{"compound": "ZrNbCN", "space_group": "P3m1", "method": "PBEsol", "lowest optical phonon at the zone centre (negative if imaginary) [cm⁻¹]": 191.7}
{"compound": "cristobalite silica(1 0 0) surface", "space_group": "P41212", "system": "thickness t = 10.0 Å", "method": "HSE06", "calculated band gap [eV]": 3.9, "experiment": "bulk SiO2 (phase not stated): band gap 9.0 eV (indirect)"}
{"compound": "AgP2SbSe6", "space_group": "C2", "system": "two-dimensional (2D) nanosheet, 1L", "method": "r2SCAN+rVV10", "calculated band gap [eV]": 1.6}
{"compound": "CaMg2Sb2", "space_group": "P-3m1", "method": "HSE06@PBE", "calculated band gap [eV]": 1.3}
{"compound": "ordered Rb0.5K0.5Br", "space_group": "P4/mmm", "method": "SevenNet-l3i5 (machine-learned potential)", "volume [Å³ per atom]": 35}
{"compound": "orthorhombic TiNiSi(1 0 0) surface", "system": "thickness t = 6.1 Å", "method": "PBEsol", "work function [eV]": 4.7}
{"compound": "scandium nitride", "system": "film with its surfaces parallel to the (001) planes, ~14 Å thick, outermost Sc replaced by Al", "method": "PBE", "mean distance to the nearest neighbour [Å]": 2.128, "height between the outermost atoms [Å]": 11.08, "distance from a replaced site to the nearest atom of the rest of the film [Å]": 1.995}
{"compound": "BiMn2SbO6", "space_group": "R3", "system": "neutral Cu interstitial, 30-atom cell, from the pure elements", "method": "PBEsol", "defect formation energy [eV]": 2.2}
{"compound": "In2GaP3(1 0 0) surface", "space_group": "Imm2", "system": "thickness t = 8.0 Å", "method": "LDA", "electron affinity [eV]": 4.3}
{"compound": "ordered Ge0.125Si0.875", "space_group": "Amm2", "system": "As-for-Ge substitution, substituted fraction x = 1/4", "method": "SCAN", "remark": "doubtful: it includes the strain energy of another functional's geometry", "substitution energy [eV]": 0.4}
{"compound": "ordered Ga0.25Al0.75P0.25As0.75", "space_group": "Pm", "method": "r2SCAN", "energy of formation [eV per atom]": -0.6}
{"compound": "HfGeSi2O8", "space_group": "Pmmm", "method": "LAK", "remark": "doubtful: it includes the strain energy of another functional's geometry", "energy of mixing from GeSiO4 and HfSiO4 in the Pmmm structure [meV/atom]": 37.76}
{"compound": "B1 indium nitride(1 1 0) surface", "system": "thickness t = 21.4 Å", "method": "PBE", "work function [eV]": 4.4}
{"compound": "TaWS4", "space_group": "P-3m1", "method": "LDA", "energy of formation [eV per atom]": -1.1}
{"compound": "In2Ga3P2As3", "space_group": "Cm", "system": "neutral Ga vacancy (next to 2 As and 2 P), 30-atom cell, from the pure elements", "method": "PBE", "remark": "doubtful: it includes the strain energy of another functional's geometry", "defect formation energy [eV]": 3.1}
{"compound": "Al", "space_group": "Fm-3m", "method": "r2SCAN+D4", "calculated band gap [eV]": 0.0, "experiment": "band gap 0 eV (a metal, no gap)"}
{"compound": "molybdenum monocarbide(10-10) surface", "space_group": "P63/mmc", "system": "thickness t = 10.1 Å", "method": "PBE", "mean distance to the nearest neighbour [Å]": 2.148, "distance between the film's outermost nuclei [Å]": 8.689, "shortest distance between two atoms [Å]": 2.086}
{"compound": "Ti5NbN6", "space_group": "P-3m1", "method": "GFN1-xTB (tight binding)", "elastic constant C44 [GPa]": 107.5, "Poisson's ratio (Hill average)": 0.291}
{"compound": "ordered InSe0.75S0.25", "space_group": "P3m1", "system": "neutral Se vacancy (site 2 of 3), 32 atoms/cell", "method": "PBE+D3(BJ)", "mean outward shift of the defect site's first shell of neighbours [Å]": -0.268, "largest shift of a host atom [Å]": 0.274}
{"compound": "Zr2Pt2SiGe3", "space_group": "Pm", "method": "PBE", "mean distance from Si to its 10 nearest neighbours [Å]": 2.854, "mean distance from Ge to its 10 nearest neighbours [Å]": 2.885}
{"compound": "Ga2AlAs2Sb", "space_group": "Imm2", "system": "neutral Ga vacancy (next to 4 As), 30-atom cell, μ_i = μ_i(pure element)", "method": "SevenNet-l3i5 (machine-learned potential)", "defect formation energy [eV]": 1.9}
{"compound": "Ti2CN(11-20) surface", "space_group": "R-3m", "system": "thickness t = 7.5 Å", "method": "LDA", "density of states within about 0.2 eV of the Fermi level [states/eV per atom]": 0.341}
{"compound": "TiNiGe", "space_group": "Pnma", "system": "(010) surface, 3.7 Å film", "method": "PBEsol", "mean distance to the nearest neighbour [Å]": 2.356, "distance between the film's outermost nuclei [Å]": 2.397, "shortest distance between two atoms [Å]": 2.330}
{"compound": "rock-salt titanium carbide(0 0 1) surface", "space_group": "Fm-3m", "system": "thickness t = 12.9 Å", "method": "PBE", "work function [eV]": 4.5, "experiment": "work function 3.8 eV ((001) face, experiment quoted from Oshima et al.)"}
{"compound": "ordered PdSn0.5Ge0.5(1 0 0) surface", "space_group": "Pmn21", "system": "thickness t = 7.1 Å", "method": "LDA", "work function [eV]": 4.7}
{"compound": "copper", "system": "film with its surfaces parallel to the (0001) planes, ~13 Å thick, outermost Cu replaced by Ir", "method": "SCAN", "work function [eV]": 5.9}
{"compound": "sudovikovite (platinum diselenide)", "system": "at a (0001) biaxial strain of +1.6%", "method": "PBE+D3(BJ)", "density of states within about 0.4 eV of the Fermi level [states/eV per atom]": 0.262}
{"compound": "beta-InSe", "space_group": "P63/mmc", "system": "neutral In vacancy, 32-atom cell, Se-rich", "method": "r2SCAN+D4", "remark": "doubtful: it includes the strain energy of another functional's geometry", "defect formation energy [eV]": 1.6}
{"compound": "Zn2Al3CrS8", "space_group": "R-3m", "method": "PBE", "net moment [μB per atom]": 0.2}
{"compound": "trigonal tellurium(10-11) surface", "system": "thickness t = 8.4 Å", "method": "PBEsol", "work function [eV]": 5.3, "experiment": "Te (hexagonal, P3121): work function 4.95 eV"}
{"compound": "CoFe(1 0 0) surface", "space_group": "Cmmm", "system": "thickness t = 4.2 Å", "method": "PBEsol", "surface energy [J/m²]": 3.0}
{"compound": "lanthanum scandate", "space_group": "R-3c", "method": "BLYP", "mean electron mass [electron masses]": 1.18}